Calculated properties

Task: estimate the LDA result for BSi2P (space group I-42d).
Answer: atomic volume 14.9 Å3/atom

Q: What does SevenNet-l3i5 (machine-learned potential) give for tetragonal Er2ScInO (space group P4/mmm, tetragonal)?
A: The atomic volume is 20.3 Å3/atom.

Q: What does GGA-PBEsol give for trigonal CdZn2S3 (space group P3m1, trigonal)?
A: The atomic volume is 21.0 Å3/atom.

Task: estimate the HSE result for cubic TiIrRhCu (space group F-43m, cubic).
Answer: atomic volume 13.6 Å3/atom

Task: estimate the OFR2 result for rhombohedral silicon dioxide (SiO2) (space group R32, rhombohedral) (at 10 GPa).
Answer: atomic volume 13.4 Å3/atom
As measured, SiO2 (P3221) at ambient pressure has a volume of 12.55 Å³/atom (diffraction).

Task: estimate the GGA-PBEsol result for tetragonal HfNi4Al3 (space group P4/mmm, tetragonal).
Answer: atomic volume 12.8 Å3/atom

Q: What does r²SCAN give for rhombohedral VPbO2 (space group R-3m, rhombohedral)?
A: The atomic volume is 14.5 Å3/atom.

Q: What does PET-OMat-S (machine-learned potential) give for trigonal Ni9GaGe2 (space group P-3m1, trigonal)?
A: The atomic volume is 11.4 Å3/atom.

Q: What does HSE03 give for SrMgAgSn2 (space group I-4m2) (+1.5% uniaxial strain along [001])?
A: The atomic volume is 26.9 Å3/atom.

Q: What does PBEsol+D3(BJ)-ATM give for VPt (space group P4/mmm) (-1% uniaxial strain along [001])?
A: The atomic volume is 13.4 Å3/atom.
When unstrained VPt (P4/mmm) is measured, the volume is 14.08 Å³/atom (diffraction).

Task: estimate the SOGGA result for orthorhombic CsLuInF7 (space group Amm2, orthorhombic).
Answer: atomic volume 16.3 Å3/atom

Task: estimate the LDA result for Ba2NF (space group R-3m) (at 2 GPa).
Answer: atomic volume 20.9 Å3/atom

Task: estimate the HSE result for monoclinic Ni8AgAu (space group P2/m, monoclinic) (remark: doubtful: the cell isn't fully relaxed).
Answer: atomic volume 12.9 Å3/atom

Task: estimate the PET-OMAD-S (machine-learned potential) result for monoclinic MgCd2C3N6 (space group C2/m, monoclinic).
Answer: atomic volume 12.3 Å3/atom

Q: What does GGA-PBEsol give for rhombohedral KB2AsO6 (space group R-3, rhombohedral)?
A: The atomic volume is 11.5 Å3/atom.

Task: estimate the WC result for rhombohedral Li2TlAsI6 (space group R-3, rhombohedral) ([0001] axis strained uniaxially by +1%).
Answer: atomic volume 36.4 Å3/atom